Simulation summary

MnFeNi₂ (space group Pmmm, orthorhombic), using the MnFePt₂ cell parameters
functional: PW91
net moment: 0.0 μB per atom

La₂CoMnO₆ (space group Fm3̄m, cubic)
functional: AM05
net moment: 0.4 μB per atom
experiment: La2CoMnO6 (P21/c): saturation moment per atom 0.568 μB (powder, 5 K, vibrating-sample magnetometry at 5 T)

La₂CoNi₇Zn₂ (space group P6̄m2, hexagonal), (0001) in-plane biaxial strain of +3%
functional: GGA-PBE
net moment: 0.2 μB per atom

VMoSe₃S (space group P3m1, trigonal)
functional: HSE06+D3(BJ)-ATM
net moment: 0.2 μB per atom

ZnFeSe₂ (space group P4̄m2, tetragonal), under uniaxial strain of +2% in the [001] direction
functional: rev-vdW-DF2
net moment: 0.0 μB per atom

Mo3ReS4Se4 (space group P-6m2)
functional: r²SCAN
net moment: 0.1 μB per atom

TiBiFe2O6 (space group R3)
functional: GGA-PBEsol
net moment: 0.0 μB per atom

Fe₃NiN (space group Pm3̄m, cubic)
functional: GGA-PBEsol
net moment: 1.5 μB per atom
experiment: saturation moment per atom 1.44 μB

Mn₂Fe₃Co₃ (space group Pmm2, orthorhombic), under uniaxial strain of +2.4% in the [100] direction
functional: GGA-PBEsol
remark: doubtful
net moment: 0.4 μB per atom

RuNi₂Cu (space group Cmmm, orthorhombic), using the CoNi₂Cu cell parameters
functional: LDA
remark: doubtful
net moment: 0.0 μB per atom

β-Co, under an applied pressure of 5 GPa
functional: r²SCAN
net moment: 1.8 μB per atom
experiment: Co (fcc, Fm-3m) at ambient pressure: saturation moment per atom 1.7 μB (approximate value)

RhCo3Pt (space group R3m), +1.6% biaxial strain in the (0001) plane, other dimensions held
functional: GGA-PBEsol
net moment: 1.2 μB per atom